Simulation summary

Zr3Co5B2 (P4/mbm) / r2SCAN / volume 12.5 Å³/atom
YPdAgSi2 (I-4m2) / r2SCAN / volume 17.6 Å³/atom
Mn2Fe3Ga3 (Pmmm) / r2SCAN / volume 12.9 Å³/atom
MgGaAl3 (P21/m) / r2SCAN / volume 18.1 Å³/atom
YbYV2O8 (I-4m2) / r2SCAN / volume 13.1 Å³/atom
Y3Ni6Ga2 (Im-3m) / r2SCAN / volume 15.8 Å³/atom
SrMgGa2 (Pnma) / r2SCAN / volume 25.0 Å³/atom
Sc2NiIn8 (P4/mmm) / r2SCAN / volume 21.7 Å³/atom
Ac4PtSe3 (Cmmm) / r2SCAN+rVV10 / volume 31.6 Å³/atom
TiNb14Pt (Cmmm) / r2SCAN / volume 17.7 Å³/atom
Cs3BeCl5 (I4/mcm) / r2SCAN+rVV10 / volume 31.6 Å³/atom
Sc2Ag3Sn3 (Pmmm) / r2SCAN / volume 20.7 Å³/atom
Ag2MnCl6 (P21/c) / r2SCAN+U / volume 24.3 Å³/atom
La3Al4Si6 (P-3m1) / r2SCAN / volume 21.8 Å³/atom
Ba2AuIn3Ga4 (P-4m2) / r2SCAN / volume 25.3 Å³/atom
Nb5Pt (Cmmm) / r2SCAN / volume 17.4 Å³/atom
Sc2Mn5B4 (Fmmm) / r2SCAN / volume 11.5 Å³/atom
LaNiPuS4 (P21/m) / r2SCAN / volume 20.9 Å³/atom
C6H6Cl3N3O2 (P21/c) / r2SCAN+rVV10 / volume 11.9 Å³/atom [measured: volume = 12.80 Å³/atom (298 K, diffraction)]
Eu6TaO12 (R-3) / r2SCAN / volume 14.2 Å³/atom
Ca2ScZrO6 (P21/c) / r2SCAN / volume 12.8 Å³/atom
C11H9ClN4OS2 (P-1) / r2SCAN+rVV10 / volume 11.4 Å³/atom
MgAg6Al6 (P6/mmm) / r2SCAN / volume 17.2 Å³/atom
C3H12N12O2 (P-1) / r2SCAN+rVV10 / volume 8.6 Å³/atom [measured: volume = 9.03 Å³/atom (173 K, diffraction)]